DFT results

- ordered AlP$_{0.25}$As$_{0.375}$Sb$_{0.375}$ (space group P3m1): DFT (PBE) lattice parameter a 4.133 Å, c-axis lattice parameter 27.27 Å
- Al2 As1 In1 Sb2(11$\bar{2}$0) surface (space group P3m1), 4.4 Å film: WC (remark: doubtful: it includes the strain energy of another functional's geometry) surface energy σ 0.4 J m⁻²
- In1 N2 Y1 (space group P4/mmm), neutral nitrogen vacancy (V$_{\mathrm{N}}$) (next to 4 In and 2 Y), 32-atom cell, from the pure elements: PET-MAD-S 1.6 (machine-learned potential) E$_{form}$ 1.3 eV
- L12 Fe3Pt (space group Pm-3m), (111) surface, 6.4 Å film: DFT (PBE) (remark: doubtful: it includes the strain energy of another functional's geometry) surface energy σ 1.9 J m⁻²
- β-GaN, neutral nitrogen vacancy (V$_{\mathrm{N}}$), 32-atom cell: DFT-LDA (remark: doubtful) net spin magnetization integrated over the cell 0.328 μB, highest spin magnetic moment among all atomic sites 0.018 μB
- Hf1 O5 W1 (space group Pmc2$_1$): DFT (PBEsol) (remark: doubtful) c-axis lattice parameter 11.45 Å
- Al1 Ga2 O6 Sc1 (space group R3): DFT (PBE) volume 10 Å^3/atom
- C2 Pa1(001) surface (space group I4/mmm), 9.1 Å film: DFT-LDA N(E) within ~0.2 eV of E$_F$ 0.839 states/eV per atom
- ordered W$_{0.5}$Mo$_{0.5}$N(100) surface (space group Imm2), 5.7 Å film: DFT (PBEsol) N(E) within ~0.2 eV of E$_F$ 0.395 states/eV per atom
- collapsed tetragonal CaFe$_2$As$_2$(100) surface, 3.9 Å film: optB88-vdW (remark: doubtful) work function 4.5 eV [expt.: CaFe2As2 (122-type iron arsenide, I4/mmm): work function 2.7 eV ((001) face, photoemission spectroscopy)]
- Pt2Si3 (space group P63/mmc), (0001) surface, 12.1 Å film: DFT (PBE) calculated band gap 0.0 eV
- cubic Mg$_2$Ge(311) surface, 9.6 Å film: HSEsol calculated band gap 0.0 eV [expt.: bulk Mg2Ge (Fm-3m): band gap 0.54 eV (polycrystal)]
- Hf1 N6 Nb3 Ti2 (space group C2/m): PW91 N(E) within ~0.4 eV of E$_F$ 0.425 states/eV per atom
- ordered CdSe$_{0.5}$Te$_{0.5}$(11$\bar{2}$0) surface (space group P3m1), 11.0 Å film: HSEsol calculated minimum vertical band gap 2.104 eV
- InAlO3 (space group R3c): DFT (r2SCAN) volume 10 Å^3/atom
- IrCoSi2 (space group P21), (100) surface, 9.1 Å film: DFT (PBEsol) work function 4.9 eV